FeGa<sub>3</sub> [P4<sub>2</sub>/mnm, no. 136] was studied in r²SCAN+rVV10, where its compressional wave velocity v<sub>p</sub> equals 5.60 km/s, its v<sub>T</sub> equals 3.28 km/s and its Debye temp. equals 433 K. In experiments on FeGa3 (P42/mnm), the Debye temperature is 382 K (single crystal, calorimetric, T^3 term of heat capacity below 3 K).
Within DFT-PBEsol, Co2SiO4 [Pnma] is found to have a compressional wave velocity v<sub>p</sub> of 6.64 km/s, a v<sub>T</sub> of 3.29 km/s and a Debye temp. of 508 K. In experiments on it, the longitudinal speed of sound is 7 km/s (300 K, isotropic average from elastic moduli), the transverse speed of sound is 3.621 km/s (300 K, isotropic average from elastic moduli) and the Debye temperature is 551 K (300 K, from elastic constants).
SrAuSi<sub>3</sub> [I4mm, no. 107] was studied in SCAN, where its compressional wave velocity v<sub>p</sub> equals 5.10 km/s, its v<sub>T</sub> equals 2.83 km/s and its Debye temp. equals 352 K. In experiments on it, the Debye temperature is 410 K (polycrystal, calorimetric, low-temperature specific heat).
monoclinic GaTe was studied in optB88-vdW, where its compressional wave velocity v<sub>p</sub> equals 2.83 km/s, its v<sub>T</sub> equals 1.64 km/s and its Debye temp. equals 165 K. Experiment gives it a Debye temperature of 158 K (monoclinic).
Within vdW-DF3-opt2, rubidium-intercalated graphite (RbC<sub>8</sub>) is found to have a compressional wave velocity v<sub>p</sub> of 8.82 km/s, a v<sub>T</sub> of 5.29 km/s and a Debye temp. of 351 K. In experiments on RbC8 (Fddd), the Debye temperature is 361.9 K (calorimetric, low-temperature calorimetry).
YAuGe [P6<sub>3</sub>mc, no. 186] was studied in r²SCAN+D3, where its compressional wave velocity v<sub>p</sub> equals 4.28 km/s, its v<sub>T</sub> equals 2.35 km/s and its Debye temp. equals 283 K. Measurements on it find a Debye temperature of 289 K (calorimetric, T^3 term of the low-temperature specific heat).
Within rVV10, Nd3Ni13B2 [P6/mmm] is found to have a compressional wave velocity v<sub>p</sub> of 5.35 km/s, a v<sub>T</sub> of 2.85 km/s and a Debye temp. of 397 K. Experiment gives Nd3Ni13B2 (P6/mmm) a Debye temperature of 285.9 K (from data over 0.3-300 K).
α-Bi<sub>2</sub>O<sub>3</sub> was studied in DFT-r2SCAN, where its compressional wave velocity v<sub>p</sub> equals 3.20 km/s, its v<sub>T</sub> equals 1.81 km/s and its Debye temp. equals 230 K. Measurements on it find a Debye temperature of 316 K (α).
Within vdW-DF3-opt2, Si is found to have a compressional wave velocity v<sub>p</sub> of 8.70 km/s, a v<sub>T</sub> of 5.20 km/s and a Debye temp. of 626 K. As measured, it has a longitudinal speed of sound of 9101 m/s, or 9.101 km/s, a transverse speed of sound of 5.35 km/s (298 K, isotropic average from elastic moduli) and a Debye temperature of 645 K (diamond, 300 K).
Within RPBE, hcp Tm [P6<sub>3</sub>/mmc, no. 194] is found to have a compressional wave velocity v<sub>p</sub> of 3.02 km/s, a v<sub>T</sub> of 1.80 km/s and a Debye temp. of 188 K. Experiment gives Tm (P63/mmc) a longitudinal speed of sound of 3.02 km/s, a transverse speed of sound of 1.77 km/s and a Debye temperature of 200 K.
pyrite FeS<sub>2</sub> [Pa-3, no. 205] was studied in PBE+D3, where its compressional wave velocity v<sub>p</sub> equals 8.41 km/s, its v<sub>T</sub> equals 5.33 km/s and its Debye temp. equals 743 K. As measured, it has a longitudinal speed of sound of 8000 m/s (pyrite, average P-wave velocity of mineral), a transverse speed of sound of 5.01 km/s (from the shear modulus and density) and a Debye temperature of 630 K (cubic, calorimetric).
C15 ZrV<sub>2</sub> was studied in PBE+D3, where its compressional wave velocity v<sub>p</sub> equals 5.06 km/s, its v<sub>T</sub> equals 1.50 km/s and its Debye temp. equals 202 K. Experimentally, it has a Debye temperature of 219 K (Laves phase, calorimetric).
Heusler LiPd<sub>2</sub>Ge [Fm-3m, no. 225] was studied in rev-vdW-DF2, where its compressional wave velocity v<sub>p</sub> equals 4.38 km/s, its v<sub>T</sub> equals 1.85 km/s and its Debye temp. equals 240 K. Experimentally, it has a Debye temperature of 244 K (from the heat capacity's T³ term, on a polycrystal).
Ag was studied in revPBE, where its compressional wave velocity v<sub>p</sub> equals 3.39 km/s, its v<sub>T</sub> equals 1.59 km/s and its Debye temp. equals 199 K. In experiments on it, the longitudinal speed of sound is 3.65 km/s (polycrystal, 295 K), the transverse speed of sound is 1.66 km/s (polycrystal) and the Debye temperature is 225 K (fcc, bulk value).
CaO was studied in DFT-PBE, where its compressional wave velocity v<sub>p</sub> equals 7.86 km/s, its v<sub>T</sub> equals 4.74 km/s and its Debye temp. equals 646 K. When it is measured, the longitudinal speed of sound is 8.12 km/s (rock salt, polycrystal), the transverse speed of sound is 4.92 km/s (rock salt, 298 K, Hill average of single-crystal constants, ultrasonic pulse) and the Debye temperature is 673 K (rock salt, 298 K, from elastic constants, Hill average, pulse ultrasonics).
LaTi<sub>2</sub>Al<sub>20</sub> [Fd-3m, no. 227] was studied in DFT-PBEsol, where its compressional wave velocity v<sub>p</sub> equals 7.32 km/s, its v<sub>T</sub> equals 4.44 km/s and its Debye temp. equals 567 K.
Within BLYP, RbOs2O6 [Fd-3m] is found to have a compressional wave velocity v<sub>p</sub> of 5.78 km/s, a v<sub>T</sub> of 3.38 km/s and a Debye temp. of 450 K. In the lab, it shows a Debye temperature of 230 K (beta-pyrochlore, powder, 1 K, calorimetric, specific heat).
tetragonal rutile SnO<sub>2</sub> was studied in BEEF-vdW, where its compressional wave velocity v<sub>p</sub> equals 6.49 km/s, its v<sub>T</sub> equals 3.57 km/s and its Debye temp. equals 495 K. In experiments on it, the longitudinal speed of sound is 7.062 km/s (rutile, 298 K, Hill average from single-crystal constants, ultrasonic pulse), the transverse speed of sound is 3.809 km/s (single crystal, Voigt-Reuss-Hill average of ultrasonic elastic constants) and the Debye temperature is 554.8 K (rutile, 298 K, from elastic constants, Hill average of measured single-crystal constants).
Within DFT-PBEsol, hcp Sc is found to have a compressional wave velocity v<sub>p</sub> of 5.73 km/s, a v<sub>T</sub> of 3.31 km/s and a Debye temp. of 381 K. Experiment gives it a longitudinal speed of sound of 5.57 km/s, a transverse speed of sound of 3.07 km/s and a Debye temperature of 346 K (calorimetric, low-temperature limit).
Al<sub>3</sub>Pd<sub>2</sub>Sm [P6/mmm, #191] was studied in vdW-DF-cx, where its compressional wave velocity v<sub>p</sub> equals 5.44 km/s, its v<sub>T</sub> equals 3.05 km/s and its Debye temp. equals 387 K.
Pb [Fm-3m, no. 225] was studied in vdW-DF2, where its compressional wave velocity v<sub>p</sub> equals 2.11 km/s, its v<sub>T</sub> equals 0.935 km/s and its Debye temp. equals 94.1 K. Measurements on Pb (Fm-3m) find a longitudinal speed of sound of 2050 m/s, a transverse speed of sound of 700 m/s, or 0.7 km/s (rolled) and a Debye temperature of 88 K (approximate value).
CeNi<sub>2</sub>Al<sub>3</sub> [P6/mmm, no. 191] was studied in BEEF-vdW, where its compressional wave velocity v<sub>p</sub> equals 5.97 km/s, its v<sub>T</sub> equals 3.53 km/s and its Debye temp. equals 458 K.
Within r²SCAN+rVV10, marcasite-type RuSb<sub>2</sub> [Pnnm, no. 58] is found to have a compressional wave velocity v<sub>p</sub> of 5.29 km/s, a v<sub>T</sub> of 3.17 km/s and a Debye temp. of 373 K. In experiments on it, the Debye temperature is 359 K (single crystal, calorimetric, specific heat).
hexagonal Sc<sub>3</sub>In was studied in DFT (LDA), where its compressional wave velocity v<sub>p</sub> equals 5.11 km/s, its v<sub>T</sub> equals 2.90 km/s and its Debye temp. equals 345 K. In experiments on it, the Debye temperature is 343 K (from elastic constants, sound velocity).
Within PBE+D3, YB6 [Pm-3m] is found to have a compressional wave velocity v<sub>p</sub> of 8.70 km/s, a v<sub>T</sub> of 4.62 km/s and a Debye temp. of 651 K. Measurements on it find a Debye temperature of 706 K (CaB6-type cubic, single crystal, calorimetric, low-temperature specific heat).
Ni<sub>3</sub>TeO<sub>6</sub> [R3, no. 146] was studied in r²SCAN+D3, where its compressional wave velocity v<sub>p</sub> equals 6.91 km/s, its v<sub>T</sub> equals 3.68 km/s and its Debye temp. equals 563 K.
Within RPBE, AlAs is found to have a compressional wave velocity v<sub>p</sub> of 5.75 km/s, a v<sub>T</sub> of 3.36 km/s and a Debye temp. of 381 K. As measured, AlAs (F-43m) has a longitudinal speed of sound of 5.7 km/s (approximate, derived from GaAs/AlAs superlattice line frequencies with elastic model, along growth axis, Raman folded acoustic phonons) and a Debye temperature of 417 K (cubic, 300 K).
Within rev-vdW-DF2, spinel CdCr2Se4 [Fd-3m] is found to have a compressional wave velocity v<sub>p</sub> of 4.27 km/s, a v<sub>T</sub> of 2.07 km/s and a Debye temp. of 244 K. Measurements on it find a Debye temperature of 360 K (spinel, 90 K).
A15 Nb<sub>3</sub>Ge [Pm-3n, no. 223] was studied in vdW-DF-cx, where its compressional wave velocity v<sub>p</sub> equals 5.61 km/s, its v<sub>T</sub> equals 2.74 km/s and its Debye temp. equals 359 K. In experiments on it, the longitudinal speed of sound is 5.78 km/s (300 K), the transverse speed of sound is 2.9 km/s (300 K) and the Debye temperature is 302 K (calorimetric, crystalline, low-temperature limit).
rhombohedral Sb<sub>2</sub>Te<sub>3</sub> was studied in DFT (LDA), where its compressional wave velocity v<sub>p</sub> equals 3.45 km/s, its v<sub>T</sub> equals 2.02 km/s and its Debye temp. equals 204 K. Measurements on it find a longitudinal speed of sound of 2900 m/s (bulk reference value), a transverse speed of sound of 1.75 km/s (polycrystal, 300 K, resonant ultrasound) and a Debye temperature of 160 K (approximate value).
Within BEEF-vdW, LaNiC<sub>2</sub> [Amm2, no. 38] is found to have a compressional wave velocity v<sub>p</sub> of 5.86 km/s, a v<sub>T</sub> of 3.35 km/s and a Debye temp. of 454 K. When LaNiC2 (Amm2) is measured, the Debye temperature is 450 K (orthorhombic Amm2, ceramic, calorimetric, specific heat).
Within AM05, gamma-CuI [F-43m] is found to have a compressional wave velocity v<sub>p</sub> of 3.39 km/s, a v<sub>T</sub> of 1.71 km/s and a Debye temp. of 189 K. In the lab, it shows a longitudinal speed of sound of 2.797 km/s (zincblende, single crystal, 300 K, Hill average of single-crystal constants, ultrasonic pulse) and a Debye temperature of 181 K (zincblende).